First-principles data

LDA against the same mixture relaxed again predicts that IrGa3 (P42/mnm, No. 136) (compare: mixture) has a formation energy with respect to competing phases (LDA) of 39 meV/atom. r²SCAN+DMFT at 600 K predicts that Sc2TiN3 (I4/mmm, No. 139) has a magnetic-ion contribution to the states at the poorer edge of the DMFT gap (0 if there is no gap or a wide band sets it) of 0.00 %. r2SCAN gives Y3Cu2Ga (P-3m1, No. 164) a crystal density of 5.95 g/cm³, an energy above the convex hull of competing phases of 42 meV/atom, a crystal binding energy relative to isolated atoms of 4.21 eV per atom and a DOS(EF) of 0.54 per eV per atom. r2SCAN predicts that Sr2Ru2O7 (Fd-3m) has a G of 87 GPa and a modulus of elasticity in tension of 222 GPa. Measurements on InBi (P4/nmm) find a volume of 29.88 Å³/atom (diffraction). r²SCAN+rVV10 predicts that InBi (Fm-3m, No. 225) (spin polarisation off) has a cell volume per atom of 30.1 Å³/atom. r2SCAN gives Li6MgH8 (Fm-3m, No. 225) a formation energy from the elements of -0.41 eV per atom. As measured, MnAl3 (phase not stated) has a density of 3.896 g/cm³ (X-ray). r2SCAN predicts that MnAl3 (P42/mnm) has a crystal density of 3.47 g/cm³, an energy above the convex hull of competing phases of 90 meV/atom, a crystal binding energy relative to isolated atoms of 3.63 eV per atom and a DOS(EF) of 0.10 per eV per atom. r2SCAN gives the (105) Fe8Pt surface (I4/mmm, No. 139) a workfunction of 4.34 eV. the RPA on a reaction (on r²SCAN's orbitals) gives Cu3VSe2S2 (Cmm2, No. 35) a RPA energy of the decomposition reaction yielding solid selenium of 0.74 eV per Se atom. r2SCAN predicts that Ruddlesden–Popper Sr3V2O7 (remark: the magnetic order is undecided) has a largest atomic magnetic moment of 0.81 μ_B, a spontaneous magnetization of 0.16 T and an energy gain of the FM state over the most stable alternative spin configuration of 0.0 meV per magnetic atom. PBEsol+DMFT at 600 K with a fixed double counting predicts that Mn4Fe2Ga3 (C2/m) (double counting: fixed, bands: pbesol, kelvin: 600) has a magnetic-ion contribution to the states at the poorer edge of the DMFT gap (0 if there is no gap or a wide band sets it) of 0.00 % and a DMFT average long-lived local moment per Mn atom of 2.95 μ_B. r2SCAN predicts that Mn4SnSb3 (P-6m2) has a G of 34 GPa and a modulus of elasticity in tension of 85 GPa. r2SCAN predicts that Fe7Ir (Im-3m, No. 229) has a crystal density of 9.89 g/cm³, an energy above the convex hull of competing phases of -5 meV/atom, a crystal binding energy relative to isolated atoms of 5.07 eV per atom and a DOS(EF) of 0.72 per eV per atom. r2SCAN gives the (100) surface of Cu2InSe2S (Cmc21) a specific surface energy of 0.34 J/m2. In experiments on GeTe (R3m), the optical gap is 0.8 eV (crystalline, approximate absorption edge, probably Burstein-shifted above the true gap). HSE06 predicts that alpha-GeTe has a calculated Eg^dir of 0.96 eV and a calculated SOC-corrected band gap of 0.63 eV. r2SCAN gives Y4GeS3 (R-3m, No. 166) a relative excess of the density of states just below the Fermi level over that just above of -22 % and an electronic density of states N(E) just above or just below EF, whichever is smaller of 0.24 per eV per atom.